Calculations on IrPdGe2 (Pmc2_1, No. 26) with PET-OMAD-S (machine-learned potential) (remark: without LO-TO splitting) yield a top zone-centre optical mode of 252 cm⁻¹. With DFT (LDA), we obtain for Pb2ScNbO6 (Pmm2, No. 25) (remark: doubtful) a m_h* (harmonic average over directions) of 0.514 m_0. With DFT (LDA), we obtain for alpha-SnO (P4/nmm) (+1.6% biaxial strain in the (100) plane, other dimensions held) a lowest optical-branch frequency at the BZ center (negative for an imaginary mode) of 110.1 cm⁻¹. Calculations on NaBiS2 (R-3m, No. 166) (biaxially strained by +2.25% in the (0001) plane) with GW (G0W0@PBE) yield a calculated smallest direct gap of 2.140 eV. Experiment gives NaBiS2 (alloy, Fm-3m) a band gap of 1.4 eV (nanostructure, optical absorption). Calculations on Ru2IrAg (Pmm2, No. 25) (biaxially strained by -1% in the (001) plane) with DFT (PBEsol) yield a volume per atom of 14.2 Å³ per atom. With DFT (PBE), we obtain for Hf3ZrO8 (Pmm2, No. 25) (+1.6% biaxial strain in (001), no Poisson relaxation) a strain-induced change in total energy of 9.662 meV atom⁻¹ and an avg. in-plane stress (+ = tension) of 8.702 GPa. With DFT (PBEsol), we obtain for CaPbSn2O6 (P4/mmm, No. 123) (20 GPa) an a-axis lattice constant of 3.917 Å, a unit cell dimension c of 7.835 Å, a crystal density of 8.023 g/cm3, an average distance from each atom to its closest neighbor of 2.113 Å, a shortest Ca nearest-neighbour distance of 2.715 Å and a longest Ca–neighbour distance in the first coordination sphere of 2.769 Å. Calculations on GdGa2Al (R-3m, No. 166) with PBE+U yield a magnetization M of 0.00 μB/atom.